{"formula": "Mn-In compound MnIn", "sg": "P4/mmm", "xc": "hybrid DFT (HSE06)", "remark": "doubtful; without LO-TO splitting", "highest-frequency Γ mode without LO–TO splitting [cm^-1]": 171}
{"formula": "LiAlI4", "sg": "I-4", "case": "-1% biaxial strain in the (100) plane", "xc": "Hartree-Fock+SOC", "remark": "without LO-TO splitting", "highest-frequency Γ mode without LO–TO splitting [cm^-1]": 339}
{"formula": "calcium silicon nitride", "sg": "I-42d", "xc": "PET-OMAD-S (machine-learned potential)", "remark": "without LO-TO splitting", "highest-frequency Γ mode without LO–TO splitting [cm^-1]": 898}
{"formula": "hafnium disulfide", "sg": "R-3m", "case": "P = 1.5 GPa", "xc": "HSE06+D3", "remark": "without LO-TO splitting", "highest-frequency Γ mode without LO–TO splitting [cm^-1]": 345, "measured": "HfS2 (1T, P-3m1) at ambient pressure: highest zone-centre phonon 340.2 cm⁻¹ (300 K, Raman scattering)"}
{"formula": "SrZrSi₂O₇", "sg": "Cmcm", "xc": "DFT (r2SCAN)", "remark": "without LO-TO splitting", "highest-frequency Γ mode without LO–TO splitting [cm^-1]": 1211}
{"formula": "rubidium hexafluorobromate", "sg": "R-3m", "xc": "DFT (PBEsol)", "remark": "without LO-TO splitting", "highest-frequency Γ mode without LO–TO splitting [cm^-1]": 556, "measured": "RbBrF6 (R-3): highest zone-centre phonon 564 cm⁻¹ (powder, Raman spectroscopy at room temperature)"}
{"formula": "RhCuTe4", "sg": "P2/m", "case": "at 2 GPa", "xc": "DFT (r2SCAN)", "remark": "without LO-TO splitting", "highest-frequency Γ mode without LO–TO splitting [cm^-1]": 225}
{"formula": "Ir-Cu-Ga compound Ir₂CuGa", "sg": "Fm-3m", "case": "same cell size and shape as Ir₂CuAl", "xc": "hybrid DFT (HSE06)", "remark": "without LO-TO splitting", "highest-frequency Γ mode without LO–TO splitting [cm^-1]": 239}
{"formula": "CdHgZn2Te4", "sg": "Amm2", "xc": "DFT (PBEsol)", "remark": "without LO-TO splitting", "highest-frequency Γ mode without LO–TO splitting [cm^-1]": 172}
{"formula": "Li2Ba2ZrS5", "sg": "C2/m", "case": "+1% biaxial strain in the (001) plane", "xc": "DFT (PBEsol)", "remark": "without LO-TO splitting", "highest-frequency Γ mode without LO–TO splitting [cm^-1]": 450}
{"formula": "ruthenium copper phosphide RuCuP", "sg": "F-43m", "xc": "PET-OMAD-S (machine-learned potential)", "remark": "without LO-TO splitting", "highest-frequency Γ mode without LO–TO splitting [cm^-1]": 375}
{"formula": "SiBiSe3", "sg": "P-31m", "xc": "rVV10", "remark": "without LO-TO splitting", "highest-frequency Γ mode without LO–TO splitting [cm^-1]": 510}
{"formula": "BeMn3Te4", "sg": "P3m1", "case": "on the lattice of BeCd3Te4", "xc": "DFT (PBEsol)", "remark": "without LO-TO splitting", "highest-frequency Γ mode without LO–TO splitting [cm^-1]": 408}
{"formula": "BeZn3Te3S", "sg": "Cm", "xc": "DFT (r2SCAN)", "remark": "without LO-TO splitting", "highest-frequency Γ mode without LO–TO splitting [cm^-1]": 483}
{"formula": "Rb₂CdCl₂Br₂", "sg": "I4/mmm", "xc": "DFT (r2SCAN)", "remark": "without LO-TO splitting", "highest-frequency Γ mode without LO–TO splitting [cm^-1]": 241}
{"formula": "YPdP", "sg": "P63/mmc", "case": "+3% biaxial strain in the (0001) plane", "xc": "PET-OMat-S (machine-learned potential)", "remark": "without LO-TO splitting", "highest-frequency Γ mode without LO–TO splitting [cm^-1]": 259}
{"formula": "Pb₄SSe₂Te", "sg": "P-4m2", "xc": "GAM", "remark": "without LO-TO splitting", "highest-frequency Γ mode without LO–TO splitting [cm^-1]": 182}
{"formula": "B₂PAs", "sg": "P-4m2", "case": "sheared by +3% between the [100] and [001] axes", "xc": "DFT (PBEsol)", "remark": "without LO-TO splitting", "highest-frequency Γ mode without LO–TO splitting [cm^-1]": 773}
{"formula": "cesium rubidium lithium antimonide Cs₃Rb₂LiSb₂", "sg": "R-3m", "xc": "DFT (r2SCAN)", "remark": "without LO-TO splitting", "highest-frequency Γ mode without LO–TO splitting [cm^-1]": 455}
{"formula": "sodium aluminum gallium sulfide Na₂AlGaS₄", "sg": "I-42m", "xc": "SevenNet-l3i5+D3(BJ) (machine-learned potential)", "remark": "without LO-TO splitting", "highest-frequency Γ mode without LO–TO splitting [cm^-1]": 458}
{"formula": "epsilon-indium monoselenide", "sg": "P-6m2", "case": "uniaxial [0001] strain of -3%", "xc": "rev-vdW-DF2", "remark": "without LO-TO splitting", "highest-frequency Γ mode without LO–TO splitting [cm^-1]": 217, "measured": "unstrained InSe (P-6m2): highest zone-centre phonon 226 cm⁻¹ (Raman scattering)"}
{"formula": "γ-titanium aluminide", "sg": "P4/mmm", "xc": "optB88-vdW", "remark": "without LO-TO splitting", "highest-frequency Γ mode without LO–TO splitting [cm^-1]": 300}
{"formula": "zinc-blende boron phosphide", "sg": "F-43m", "case": "uniaxial [110] strain of +2%, laterally clamped", "xc": "BLYP", "remark": "without LO-TO splitting", "highest-frequency Γ mode without LO–TO splitting [cm^-1]": 772, "measured": "unstrained BP (zinc blende, F-43m): highest zone-centre phonon 794 cm⁻¹ (300 K, Raman scattering)"}
{"formula": "InGa5P4As2", "sg": "P3m1", "case": "on the lattice of InAl5P4As2", "xc": "DFT (r2SCAN)", "remark": "without LO-TO splitting", "highest-frequency Γ mode without LO–TO splitting [cm^-1]": 377}